Simulation summary

Q: What does DFT (PBE) give for FeMn (Pm-3m, no. 221) (at a pressure of 10 GPa) (remark: without LO-TO splitting)?
A: The highest zone-center phonon is 269 cm⁻¹.

Q: What does DFT (PBE) give for Pt?
A: The volume is 15.6 Å³ per atom.
Experimentally, it has a volume of 15.09 Å³/atom (diffraction).

Q: What does DFT (PBEsol) give for BaPbZrNbO<sub>6</sub> (P4<sub>2</sub>/mmc, no. 131)?
A: The density of states within about 0.4 eV of the Fermi level is 0.266 states/eV per atom and the energy relative to the F-43m order is 3.003 meV/atom.

Q: What does WC give for La3Sn (Pm-3m)?
A: The density of states within about 0.2 eV of the Fermi level is 1.366 states/eV per atom and the mean Fermi velocity is 3.100 10⁵ m/s.

Task: estimate the DFT (r2SCAN) result for Ti<sub>2</sub>PtPdSi<sub>4</sub> (Pm, no. 6) (-2% uniaxial strain parallel to [010]).
Answer: volume 14.7 Å³ per atom

Q: What does DFT (PBEsol) give for FePtNi2 (Pmma)?
A: The magnetic moment is 1.17 μB per atom.

Task: estimate the PW91 result for Ta<sub>6</sub>AlSiC<sub>4</sub> (P-6m2, no. 187).
Answer: density of states within about 0.4 eV of the Fermi level 0.337 states/eV per atom

Q: What does DFT (r2SCAN) give for MoSi<sub>7</sub>C<sub>8</sub> (R3m, no. 160) (uniaxially strained by +1% along [0001], zero transverse strain)?
A: The mean distance to the nearest neighbour is 1.899 Å, the shortest distance from Mo to its first shell of neighbours is 2.015 Å and the longest distance from Mo to its first shell of neighbours is 2.131 Å.